Q: What does GGA-PBE give for neutral V_Ga in cadmium gallium oxide spinel (28-atom cell)?
A: The calculated widest gap near the Fermi level is 1.188 eV and the calculated gap between filled and empty levels is 0.000 eV.
Experimentally, undoped CdGa2O4 (Fd-3m) has a band gap of 3.5 eV (powder, diffuse reflectance).

Q: What does HSE06@PBE give for ordered Na0.5Li0.5NbO3 (#146)?
A: The calculated widest gap near the Fermi level is 6.038 eV and the calculated gap between filled and empty levels is 6.038 eV.

Q: What does DFT-LDA give for ordered Sn0.75Si0.25C (#215)?
A: The calculated widest gap near the Fermi level is 1.715 eV and the calculated gap between filled and empty levels is 1.715 eV.

Task: estimate the GGA-PBEsol result for a neutral Cs vacancy in Cs2NaAlCl6 (Fm-3m) (30-atom cell) (remark: doubtful: the moment doesn't fit the electron count, so bands are partly filled on this k-mesh).
Answer: calculated widest gap near the Fermi level 4.107 eV and calculated gap between filled and empty levels 0.000 eV

Q: What does GGA-PBE give for neutral V_Si (site 2 of 5) in ordered Ge0.5Si2.5N4 (#6) (28-atom cell) (remark: doubtful: the moment doesn't fit the electron count, so bands are partly filled on this k-mesh)?
A: The calculated widest gap near the Fermi level is 3.075 eV and the calculated gap between filled and empty levels is 0.000 eV.

Q: What does HSE give for ordered In0.5Al1.5O3 (#146)?
A: The calculated widest gap near the Fermi level is 5.230 eV and the calculated gap between filled and empty levels is 5.230 eV.

Q: What does DFT-LDA give for neutral V_Cs in HgCsF3 (#123) (under -1.2% of biaxial strain in the (001) plane, 30-atom cell)?
A: The calculated widest gap near the Fermi level is 1.125 eV and the calculated gap between filled and empty levels is 0.000 eV.

Q: What does HSE give for wurtzite magnesium telluride (#186)?
A: The calculated widest gap near the Fermi level is 3.183 eV and the calculated gap between filled and empty levels is 3.183 eV.
In the lab, it shows a band gap of 3.49 eV (β, wurtzite, direct).

Q: What does HSE give for Sn_Al in AlGaB3N5 (#160) (1 in 4)?
A: The calculated widest gap near the Fermi level is 2.442 eV, the calculated gap between filled and empty levels is 0.000 eV and the largest spin moment on one atom is 0.142 μB.

Q: What does HSE06@PBE give for ordered Zr0.75Hf0.25O2 (#25)?
A: The calculated widest gap near the Fermi level is 6.167 eV and the calculated gap between filled and empty levels is 6.167 eV.

Q: What does GGA-PBEsol give for neutral V_Si (site 2 of 3) in strontium disilicide (#62) (24-atom cell)?
A: The calculated widest gap near the Fermi level is 0.264 eV and the calculated gap between filled and empty levels is 0.000 eV.
As measured, undoped SrSi2 (SrSi2 type, P4332) has a band gap of 0.04 eV (thermal gap from carrier density at 180-300 K, Hall carrier density).

Q: What does HSE give for γ-Si3N4 (Fd-3m)?
A: The calculated widest gap near the Fermi level is 4.766 eV and the calculated gap between filled and empty levels is 4.766 eV.
As measured, Si3N4 (Fd-3m) has a band gap of 5.05 eV (γ, spinel, direct).

Q: What does DFT-LDA give for a neutral N vacancy (next to 1 In and 5 Sc) in Sc3InN4 (Cmmm) (32-atom cell)?
A: The calculated widest gap near the Fermi level is 0.310 eV and the calculated gap between filled and empty levels is 0.000 eV.

Task: estimate the HSE03 result for ordered W0.25Mo0.75S2 (#25).
Answer: calculated widest gap near the Fermi level 1.269 eV and calculated gap between filled and empty levels 1.269 eV

Q: What does r2SCAN+rVV10 give for Ge substituting for Bi (3-fold site) in α-Bi2SeO5 (Aem2) (1 in 8) (remark: doubtful)?
A: The calculated widest gap near the Fermi level is 1.200 eV.

Q: What does GGA-PBEsol give for GeSi5 (#36)?
A: The calculated widest gap near the Fermi level is 0.363 eV and the calculated gap between filled and empty levels is 0.363 eV.

Q: What does HSE06@PBE give for indium(I) tetrafluoroborate (#62)?
A: The calculated widest gap near the Fermi level is 5.277 eV and the calculated gap between filled and empty levels is 5.277 eV.

Q: What does r2SCAN+rVV10 give for Bi2MnSe2Te2 (#1)?
A: The calculated widest gap near the Fermi level is 0.825 eV and the calculated gap between filled and empty levels is 0.825 eV.

Task: estimate the revPBE result for neutral Hf_Pb (site 1 of 2) in ordered PbHf0.5Zr0.5O3 (#160) (30-atom cell) (remark: doubtful: the moment doesn't fit the electron count, so bands are partly filled on this k-mesh).
Answer: calculated widest gap near the Fermi level 3.024 eV and calculated gap between filled and empty levels 0.000 eV

Q: What does GFN1-xTB (tight binding) give for neutral V_Se in a sheet of titanium(IV) selenide (36-atom cell)?
A: The calculated widest gap near the Fermi level is 0.267 eV and the calculated gap between filled and empty levels is 0.000 eV.

Q: What does r²SCAN give for neutral As_Sb (site 3 of 4) in ordered Ga0.5Al0.5As0.5Sb0.5 (#6) (32-atom cell)?
A: The calculated widest gap near the Fermi level is 0.449 eV and the calculated gap between filled and empty levels is 0.449 eV.

Task: estimate the HSE06@PBE result for niobia (#55).
Answer: calculated widest gap near the Fermi level 4.366 eV and calculated gap between filled and empty levels 4.366 eV
Measurements on Nb2O5 (amorphous) find a band gap of 3.4 eV.

Task: estimate the HSE06+D3(BJ) result for Ga_Ge (4-fold site) in ordered Ge2.5Si0.5N4 (#216) (1 in 10).
Answer: calculated widest gap near the Fermi level 2.790 eV, calculated gap between filled and empty levels 0.000 eV, net spin moment of the cell 1 μB and largest spin moment on one atom 0.116 μB

Q: What does HSE06@PBE give for a neutral B-on-Ga antisite in calcite-type GaBO3 (R-3c) (40-atom cell)?
A: The calculated widest gap near the Fermi level is 5.636 eV and the calculated gap between filled and empty levels is 5.636 eV.